Simulation summary

Compound; Space group; Case; Functional; Remark; Result; measured
BaSi; Cmcm; +1.5% (001) biaxial strain; PBEsol; -; cell volume per atom 31.2 Å^3/atom; unstrained BaSi (Cmcm): volume = 30.97 Å³/atom (diffraction)
Co6MnNi5; P3m1; -; r2SCAN; -; "DOS near E_F (about ±0.4 eV) 0.801 states/eV per atom; near-E_F spin polarization -63.44 %; maximum local spin moment 3.345 μB"; -
ScTm; P-6m2; -; MACE-MPA-0 (machine-learned potential); without LO-TO splitting; top zone-centre optical mode 149 cm-1; -
Hf2Se6Zr; -; nanosheet; PBE; doubtful: it includes the strain energy of another functional's geometry; formation enthalpy -1.34 eV per atom; -
orthorhombic Ba2O4Si; -; pressurized to 1.5 GPa; PBEsol; -; "a 7.430 Å; lattice constant b 5.712 Å; unit-cell parameter c 10.11 Å; mass per unit volume 5.675 g/cm³; mean nearest-neighbour distance 1.921 Å; shortest center-to-vertex distance in the O coordination polyhedron 1.635 Å"; "Ba2O4Si (Pnma): a = 7.513, b = 5.772, c = 10.225 Å (diffraction, on the paper's own axes); Ba2O4Si (Pnma) at ambient pressure: density = 5.4 g/cm³"
MoRu; P-6m2; -1.2% (0001) biaxial strain; PBEsol; -; "a 2.707 Å; unit-cell parameter c 4.433 Å; mass per unit volume 11.63 g/cm³; mean nearest-neighbour distance 2.707 Å; shortest center-to-vertex distance in the Mo coordination polyhedron 2.707 Å; largest Mo–ligand distance in the first coordination shell 2.712 Å"; -
wurtzite CdTe; P6_3mc; under uniaxial strain of +1% in the [1-100] direction, other dimensions fixed; LDA; -; average electron effective mass 0.05 m0; unstrained CdTe (F-43m): electron mass = 0.11 m_e (298 K)
Al2MgS2Se2; R-3m; -; SCAN; doubtful: it includes the strain energy of another functional's geometry; formation enthalpy -1.28 eV per atom; -